Q: What does DFT (PBE) give for K₂SiP₂ (Ibam, no. 72)?
A: The V/N is 27.7 Å³ per atom.

Task: estimate the DFT (r2SCAN) result for GdRuSi (P4/nmm, no. 129).
Answer: modulus of elasticity in shear 60 GPa and Young's modulus 150 GPa

Q: What does r2SCAN+rVV10 give for potassium selenide (Pnma, no. 62)?
A: The net magnetization is 0.00 Bohr magnetons per atom.

Task: estimate the DFT (r2SCAN) result for Cs2NaAlF6 (P-6m2).
Answer: V/N 17.4 Å³ per atom
Experiment gives Cs2NaAlF6 (R-3m) a volume of 16.42 Å³/atom (diffraction).

Task: estimate the r2SCAN+rVV10 result for BaPdTeO5 (Imma).
Answer: formation energy -1.67 eV/atom

Task: estimate the DFT (r2SCAN) result for Li7B2 (P-6m2).
Answer: net magnetization 0.00 Bohr magnetons per atom

Q: What does DFT (r2SCAN) give for AlRuO₄ (P2₁/c, no. 14)?
A: The ρ is 5.43 g/cm3, the formation energy with respect to competing phases is 7 meV atom⁻¹ and the E_coh per atom is 5.53 eV/atom.

Q: What does DFT (PBE) give for LiSi2B (I-42d)?
A: The formation energy is -0.06 eV/atom.

Q: What does DFT (r2SCAN) give for CuMnSbO₆ (C2/m, no. 12)?
A: The net magnetization is 0.00 Bohr magnetons per atom.

Task: estimate the DD-r2SCANH with spin-orbit coupling result for K3NBr6 (C2/m).
Answer: DD-r²SCANH Eg(min. direct) − Eg(fundamental) 0.00 eV

Task: estimate the r2SCAN+rVV10 result for VReCl₆ (Fm3̄m, no. 225).
Answer: formation energy -1.00 eV/atom

Task: estimate the DFT (r2SCAN) result for BaThO3 (I4/mmm).
Answer: net magnetization 0.00 Bohr magnetons per atom

Task: estimate the DFT (r2SCAN) result for LiAgZr₂F₁₁ (C2/m, no. 12).
Answer: V/N 14.0 Å³ per atom

Q: What does r2SCAN+U give for Li₂CrO₃ (C2/m, no. 12)?
A: The ρ is 3.69 g/cm3 and the formation energy with respect to competing phases is 93 meV atom⁻¹.

Q: What does r2SCAN+rVV10 give for KNa₂BiF₆ (R3, no. 146)?
A: The formation energy is -2.86 eV/atom.

Q: What does DFT (r2SCAN) give for Tl₃TcO₅ (R3̄, no. 148)?
A: The ρ is 6.73 g/cm3, the formation energy with respect to competing phases is 87 meV atom⁻¹ and the E_coh per atom is 4.08 eV/atom.

Q: What does r2SCAN+rVV10 give for K₂P₄S₁₁ (C2, no. 5)?
A: The ρ is 2.23 g/cm3, the formation energy with respect to competing phases is 3 meV atom⁻¹ and the E_coh per atom is 3.47 eV/atom.

Q: What does r2SCAN+rVV10 give for LuAuTe2 (R-3m)?
A: The ρ is 9.45 g/cm3, the E_coh per atom is 4.04 eV/atom and the N(EF) is 0.041 per eV per atom.

Q: What does DFT (r2SCAN) give for CaCu5-type LaCo₅?
A: The ρ is 8.13 g/cm3, the E_coh per atom is 4.55 eV/atom and the N(EF) is 0.773 per eV per atom.
In experiments on LaCo5 (P6/mmm), the density is 8.03 g/cm³ (X-ray density).

Task: estimate the DFT (PBE) result for silver metaphosphate (I4̄m2, no. 119).
Answer: formation energy -1.50 eV/atom

Task: estimate the r2SCAN+rVV10 result for Rb2CrI2Cl2 (Cmce).
Answer: calculated band gap Eg 0.92 eV

Task: estimate the DFT (PBE) result for TiNiSi (F-43m).
Answer: net magnetization 0.00 Bohr magnetons per atom

Task: estimate the r2SCAN, under hydrostatic pressure result for zirconium dioxide (P4₂/nmc, no. 137).
Answer: hydrostatic bulk modulus 182 GPa

Task: estimate the DFT (r2SCAN) result for ordered Cs₂.₅K₀.₅OF (P1, no. 1).
Answer: formation energy -1.78 eV/atom

Task: estimate the r2SCAN0 result for RbAlF4 (P4/mbm).
Answer: formation energy -3.75 eV/atom

Task: estimate the DFT (PBEsol) result for Y₂Fe₃Co (P6₃/mmc, no. 194).
Answer: calculated band gap Eg 0.00 eV

Task: estimate the DFT (PBE) result for Eu2Rh2Ge (Immm).
Answer: ρ 8.94 g/cm3, E_coh per atom 4.47 eV/atom and N(EF) 1.28 per eV per atom

Task: estimate the r2SCAN+rVV10 result for MnCuSeAt (P3m1, no. 156).
Answer: formation energy -0.44 eV/atom

Q: What does r2SCAN+U+rVV10 give for MnNbBr6 (R3)?
A: The ρ is 4.48 g/cm3 and the formation energy with respect to competing phases is 36 meV atom⁻¹.

Task: estimate the r2SCAN+rVV10 result for Cs₂Ag₂F₉ (C2/m, no. 12).
Answer: ρ 4.59 g/cm3, formation energy with respect to competing phases 71 meV atom⁻¹ and E_coh per atom 2.99 eV/atom

Q: What does DFT (r2SCAN) give for FeRu2Be3 (P63/mmc)?
A: The formation energy is -0.17 eV/atom.

Task: estimate the DFT (r2SCAN) result for Ba₂CuO₃ (Immm, no. 71).
Answer: calculated minimum direct band gap 0.61 eV